TaScBa2O6 (No. 123)
functional: PBEsol
volume: 13.8 Å^3/atom

PbBaF2Cl2 (No. 166)
functional: PBE
volume: 26.9 Å^3/atom

AlLaSi (No. 109)
functional: MACE-MPA-0 (machine-learned potential)
volume: 22.9 Å^3/atom

karrooite (MgTi2O5) (Cmcm), -2% biaxial strain in the (001) plane
functional: PBE
volume: 11.4 Å^3/atom
measured: unstrained MgTi2O5 (Cmcm): volume 11.37 Å³/atom (diffraction)

Al3B5N8 (Cm), -1% uniaxial strain along [100]
functional: r2SCAN
volume: 7.5 Å^3/atom

WNbS2Se2 (No. 187), -1% biaxial strain in the (0001) plane
functional: GFN1-xTB (tight binding)
volume: 17.0 Å^3/atom

BiAuO2 (No. 99)
functional: SevenNet-l3i5 (machine-learned potential)
remark: doubtful: it relaxed to a cell whose proportions differ from the given one's by over 8%
volume: 16.9 Å^3/atom

delafossite silver aluminium oxide (No. 166)
functional: SevenNet-0 (machine-learned potential)
volume: 11.4 Å^3/atom
measured: AgAlO2 (P63/mmc): volume 11.09 Å³/atom (diffraction)

Sr5Cr3O10 (I4/mmm)
functional: PBE+U
volume: 13.9 Å^3/atom

Mo2SeTe3 (Imm2), +2% biaxial strain in the (010) plane
functional: LDA
volume: 24.1 Å^3/atom

ordered Ge0.5Si0.5O2 (No. 150)
functional: PBEsol
volume: 16.8 Å^3/atom

Cd4SSe2Te (Pm), -1.5% uniaxial strain along [010]
functional: PET-MAD-S 1.6 (machine-learned potential)
volume: 29.3 Å^3/atom

Nb5N6 (P63/mcm), -0.5% biaxial strain in the (10-10) plane
functional: PBE
volume: 11.1 Å^3/atom
measured: unstrained Nb5N6 (P63/mcm): volume 11.02 Å³/atom (diffraction)

ordered ZnS0.5Se0.5 (No. 156)
functional: PBEsol
volume: 20.7 Å^3/atom

AuCuSn2 (Pnnm), +1% uniaxial strain along [001]
functional: LDA
volume: 20.0 Å^3/atom

L12 PtFe3 (No. 221)
functional: r2SCAN
volume: 13.1 Å^3/atom
measured: volume 12.97 Å³/atom (diffraction)